First-principles data

| Formula | Space group | Case | Method | Remark | Result | observed |
|---|---|---|---|---|---|---|
| WPdNi | Cmcm | - | GGA-PBEsol | - | bulk modulus 273 GPa | - |
| Ga4P3Sb | Amm2 | - | r²SCAN | - | computed band gap 0.46 eV | - |
| MgZrGa₂ | P4/mmm | - | MACE-MPA-0 (machine-learned potential) | - | elastic modulus C44 63.14 GPa; Hill-averaged Poisson ratio 0.231; polycrystalline longitudinal elastic wave velocity vl 5.259 km/s; aggregate shear-wave velocity VS 3.110 km/s; θD from elastic constants 389.3 K | - |
| CuSiO₃ (copper metasilicate) | Pmma | uniaxial strain ∥ [010]: -1.5% | rMS-RPBEl | not the ground state | computed band gap 1.14 eV | unstrained CuSiO3 (dehydrated dioptase, R-3): band gap 3.52 eV (powder, 300 K, UV-VIS reflectance) |
| AgCOBr | Pmn2₁ | - | SOGGA11-X | - | computed Eg^dir 6.250 eV | - |
| CuAl₅ | P1̄ | fixed AgAl₅ cell | v2-sregTM | - | electronic DOS in a window of about ±0.2 eV centered on the Fermi energy 0.363 states/eV per atom | - |
| NbWSSe₃ | P3m1 | under biaxial strain of +1.6% in the (0001) plane | GFN1-xTB (tight binding) | doubtful: it relaxed to a cell whose proportions differ from the given one's by over 8% | electronic DOS in a window of about ±0.2 eV centered on the Fermi energy 0.823 states/eV per atom; strain energy 4.626 meV atom⁻¹; direction-averaged in-plane stress σip (positive for tension) 2.490 GPa | - |
| Mg₂SeTe | I4̄2d | under biaxial strain of +1.5% in the (100) plane | HSE | - | computed Eg^dir 3.194 eV | - |
| Zr₂Si₂TeSe | P4mm | under biaxial strain of +1% in the (110) plane | r²SCAN | - | a-axis lattice constant 3.644 Å; c-axis lattice parameter 9.607 Å; ρ_calc 5.795 g/cm^3; mean nearest-neighbour distance 2.729 Å; shortest center-to-vertex distance in the Zr coordination polyhedron 2.766 Å; longest Zr bond length in the first coordination shell 2.950 Å | - |
| MgYPd₄ | F4̄3m | - | HSEsol | - | V/N 17.3 Å3/atom | - |
| TaRhCoZn | I4̄m2 | external pressure of 20 GPa | r²SCAN | - | lowest zone-center optical phonon frequency (negative if imaginary) 169.4 1/cm | - |
| Li₃VSe₂Te₂ | Cmm2 | - | GGA-PBEsol | - | electron effective mass 1.66 m₀ | - |